r2SCAN+D3(BJ) run on CdCa2AsSb (#36), substitutional Bi on the Cd site (Bi_Cd), 1 of 6 replaced finished: calculated widest gap in the density of states around E_F = 0.507 eV, calculated energy gap between occupied and unoccupied states = 0.000 eV
DD-RSH-CAM run on Zn2SiF8 (C2/m), O substituting for F (2-fold site), 1 in 24 (remark: doubtful) finished: calculated widest gap in the density of states around E_F = 8.894 eV
DFT-HSE06 run on HfSHBr, substitutional In on the Hf site (In_Hf) in a sheet, 1 of 9 replaced finished: calculated widest gap in the density of states around E_F = 3.002 eV, calculated energy gap between occupied and unoccupied states = 0.000 eV
BEEF-vdW run on tin dibromide (#62), neutral Br vacancy defect (Vac_Br) (2-fold site), 24-site supercell finished: calculated widest gap in the density of states around E_F = 1.465 eV, calculated energy gap between occupied and unoccupied states = 0.370 eV [experiment: undoped SnBr2 (Pnma): band gap 3.4 eV (powder, 300 K, diffuse reflectance)]
GW (G0W0 from PBEsol) run on Zn2CdS3 (#160) finished: calculated widest gap in the density of states around E_F = 2.488 eV, calculated energy gap between occupied and unoccupied states = 2.488 eV
DFT-HSE06 run on Ga3InP2As2 (#160) finished: calculated widest gap in the density of states around E_F = 1.036 eV, calculated energy gap between occupied and unoccupied states = 1.036 eV
DFT-HSE06 run on B7P4AsSb2 (#8), neutral Sb vacancy defect (Vac_Sb) (site 1 of 2), 28-site supercell finished: calculated widest gap in the density of states around E_F = 0.298 eV, calculated energy gap between occupied and unoccupied states = 0.298 eV, total spin magnetic moment of the cell = 1 μ_B, maximum local spin moment = 0.213 μ_B
DSH run on MgSrS2O8 (#148), substitutional N on the O site (N_O) (3-fold site), 1 of 24 replaced (remark: doubtful) finished: calculated widest gap in the density of states around E_F = 6.007 eV
GW (G0W0 from r2SCAN) run on CoTeBr (Cm) finished: calculated widest gap in the density of states around E_F = 1.614 eV, calculated energy gap between occupied and unoccupied states = 1.614 eV
DFT-HSE06 run on GaB2P3 (#8), substitutional As on the P site (As_P) (site 2 of 6), 1 of 12 replaced finished: calculated widest gap in the density of states around E_F = 1.057 eV, calculated energy gap between occupied and unoccupied states = 1.057 eV
DFT-PBEsol run on double perovskite La2MgGeO6, substitutional Gd on the La site (Gd_La), 1 of 6 replaced finished: calculated widest gap in the density of states around E_F = 2.996 eV, calculated energy gap between occupied and unoccupied states = 2.996 eV
HSE12 run on wurtzite-stannite CZGeS, substitutional Si on the Ge site (Si_Ge), 1 of 4 replaced finished: calculated widest gap in the density of states around E_F = 2.424 eV, calculated energy gap between occupied and unoccupied states = 2.424 eV [experiment: undoped Cu2ZnGeS4 (wurtz-stannite, Pmn21): band gap 2.25 eV (direct)]
r2SCAN+D3(BJ) run on delafossite CuAlO2 (R-3m), Ru substituting for Al, 1 in 7 (remark: doubtful) finished: calculated widest gap in the density of states around E_F = 1.104 eV
TASK run on gallium monophosphide, substitutional Na on the Ga site (Na_Ga), 12.5% Na doping finished: calculated widest gap in the density of states around E_F = 1.828 eV, calculated energy gap between occupied and unoccupied states = 1.828 eV [experiment: undoped GaP (zincblende, F-43m): band gap 2.27 eV (300 K, indirect)]
MS0 run on Cd2Pb6SeTe7 (#6) finished: calculated widest gap in the density of states around E_F = 0.406 eV, calculated energy gap between occupied and unoccupied states = 0.406 eV
DFT-HSE06 run on Cd3Zn2S2Se3 (R3m), Te substituting for S (next to 3 Cd and 1 Zn), 25% Te finished: calculated widest gap in the density of states around E_F = 0.561 eV, calculated energy gap between occupied and unoccupied states = 0.561 eV
sX-LDA run on chalcopyrite CuBS2, substitutional Re on the Cu site (Re_Cu), 10% Re doping finished: calculated widest gap in the density of states around E_F = 1.136 eV, calculated energy gap between occupied and unoccupied states = 1.136 eV, total spin magnetic moment of the cell = 2 μ_B [experiment: undoped CuBS2 (I-42d): band gap 3.61 eV (powder, UV-Vis diffuse reflectance)]
DFT-r2SCAN run on Cr5KSe8 (#12), neutral interstitial Se (Se_i), 28-site supercell finished: calculated widest gap in the density of states around E_F = 0.279 eV, calculated energy gap between occupied and unoccupied states = 0.279 eV
DFT-HSE06 run on RuCa3NaO6 (#167) (remark: not the ground state) finished: calculated widest gap in the density of states around E_F = 2.448 eV, calculated energy gap between occupied and unoccupied states = 2.448 eV, maximum local spin moment = 1.835 μ_B
evGW0@r2SCAN run on BaS (R-3m), under +0.8% of biaxial strain in the (111) plane finished: calculated widest gap in the density of states around E_F = 3.407 eV, calculated energy gap between occupied and unoccupied states = 3.407 eV [experiment: unstrained BaS (rock salt, Fm-3m): band gap 3.8 eV (indirect)]
DFT-HSE06 run on Ga3InP3As (#38), substitutional Ge on the Ga site (Ge_Ga) (next to 1 As and 3 P), 1 of 12 replaced finished: calculated widest gap in the density of states around E_F = 1.179 eV, calculated energy gap between occupied and unoccupied states = 0.000 eV
DD-r2SCANH run on X1-lutetium monosilicate, substitutional Ce on the Lu site (Ce_Lu) (site 2 of 2), 1 of 8 replaced (remark: doubtful) finished: calculated widest gap in the density of states around E_F = 5.398 eV [experiment: undoped Lu2SiO5 (C2/c): optical gap 6.6 eV (8 K)]
DFT-HSE06 run on Cu2Ba3Cs2Sb2S10 (#2), substitutional Br on the S site (Br_S) (site 1 of 5), 1 of 20 replaced finished: calculated widest gap in the density of states around E_F = 1.080 eV, calculated energy gap between occupied and unoccupied states = 1.080 eV, total spin magnetic moment of the cell = 1 μ_B, maximum local spin moment = 0.236 μ_B
r2SCAN50 run on KTeOF3 (P21), Sb substituting for Te, 1 in 4 (remark: doubtful) finished: calculated widest gap in the density of states around E_F = 5.684 eV